Within r2SCAN, AlGa3Se4Te2 (space group Cm) is found to have a theoretical density of 4.811 g/cc, an average distance from each atom to its closest neighbor of 2.419 Å, a cell parameter a of 13.09 Å, a lattice constant b of 4.009 Å, a cell parameter along the c axis of 11.69 Å and an angle β between the conventional lattice vectors a and c of 114.7 degrees.

Ga3PAs2 (space group I-4m2) was studied in PBEsol, where its atomic volume equals 21.8 Å³ per atom.

Within PBEsol, beryllium sulfide (BeS) (space group P42/mnm) is found to have a theoretical Eg^dir of 3.748 eV.

NiPt (space group Pmma) (at p = 6 GPa) was studied in MS1, where its magnetic moment per atom equals 0.69 μB/atom. Experimentally, Ni0.5Pt0.5 (alloy, Fm-3m) at ambient pressure has a saturation moment per atom of 0.22 μB (average moment per atom).

Within HLE17, SnIrF6 (space group R-3) is found to have an electronic density of states near the Fermi level (within about 0.2 eV) of 0.566 states/eV per atom.

Ru2BC (space group P-6m2) was studied in HSE06, where its theoretical Eg equals 0.00 eV.

K3BSb2 (space group C2/c) (on the lattice of K3BAs2) was studied in HSE06, where its theoretical Eg^dir equals 1.931 eV and its hole eff. mass (directional harmonic avg.) equals 0.575 m_0.

aluminum antimonide (AlSb) was studied in MACE-MPA-0 (machine-learned potential), where its atomic volume equals 29.9 Å³ per atom. As measured, it has a volume of 28.86 Å³/atom (diffraction).

Ba2SbAsO6 (space group Cm) was studied in TASK, where its median energy of optical transitions equals 8.285 eV.

Within PET-OMat-S (machine-learned potential), ordered GaSb0.5As0.5 (space group Cm) is found to have an atomic volume of 26.9 Å³ per atom.

MgMnCu4Zn2 (space group P4/mmm) was studied in PBEsol, where its atomic volume equals 12.9 Å³ per atom.

Within MACE-MPA-0 (machine-learned potential), Co3PtCu2 (space group Amm2) is found to have a Hill-averaged shear modulus GH of 79.06 GPa, a polycrystalline Young's modulus (Hill) of 206.7 GPa, a ν (Hill average) of 0.307, an aggregate compressional wave velocity VP of 4.998 km/s, a speed of sound (shear waves, polycrystal) of 2.638 km/s and a ΘD (elastic) of 381.9 K.

YAlCl6 (space group C2) (ε_biax = +2% in the (001) plane, all other strains zero) was studied in HSE06+D3, where its theoretical Eg equals 5.86 eV.

BaGa2B2O7 (space group R32) was studied in r2SCAN (remark: doubtful), where its hole eff. mass (directional harmonic avg.) equals 8.594 m_0.

delafossite AgAlO2 (space group R-3m) was studied in PBEsol (remark: doubtful), where its hole eff. mass (directional harmonic avg.) equals 1.125 m_0.

Within HSEsol, MgMnCo2 (space group R-3m) is found to have an electronic density of states near the Fermi level (within about 0.4 eV) of 0.350 states/eV per atom, a DOS spin polarization near EF of -21.64 % and a largest local magnetic moment (spin contribution) of 4.384 Bohr magnetons.

NaIBr2 (space group R-3m) was studied in PBEsol, where its hole eff. mass (directional harmonic avg.) equals 1.393 m_0, its C11 equals 11.27 GPa, its C12 equals 7.66 GPa, its C13 equals 12.69 GPa and its C33 equals 52.19 GPa.

Within PBEsol, WTiSi2 (space group Pmn21) (-2.4% (010) biaxial strain) is found to have an electronic density of states near the Fermi level (within about 0.2 eV) of 0.598 states/eV per atom, a strain energy per atom of 17.92 meV atom⁻¹ and an average in-plane stress (tensile positive) of -8.228 GPa.

BaOsF6 (space group R-3m) (at p = 5 GPa) was studied in HSE06 (remark: doubtful: the result may have an error that comes from the set-up or the analysis), where its largest local magnetic moment (spin contribution) equals 1.231 Bohr magnetons.

wurtzite-derived Mg2PN3 was studied in r2SCAN, where its cell parameter a equals 9.712 Å, its lattice constant b equals 5.645 Å, its cell parameter along the c axis equals 4.692 Å, its theoretical density equals 3.140 g/cc and its average distance from each atom to its closest neighbor equals 1.777 Å. When it is measured, a = 9.705 Å (powder X-ray diffraction, on the paper's own axes).

Within HSE12s, ε-indium monoselenide (uniaxially strained by +3.6% along [11-20]) is found to have a theoretical Eg of 0.98 eV. As measured, unstrained InSe (P-6m2) has a band gap of 1.31 eV (4 K, near-band-edge photoluminescence peak).

Ru6CuRhAl16 (space group C2/m) was studied in r2SCAN, where its electronic density of states near the Fermi level (within about 0.4 eV) equals 0.223 states/eV per atom.

Ba4Mg3Cu (space group P4/mmm) was studied in HSE06, where its lowest optical phonon frequency at Γ (imaginary shown as negative) equals 26.66 cm-1.

Ba3SrAu2O (space group C2/m) (uniaxially strained by +1% along [010]) was studied in optB86b-vdW, where its electronic density of states near the Fermi level (within about 0.2 eV) equals 0.759 states/eV per atom.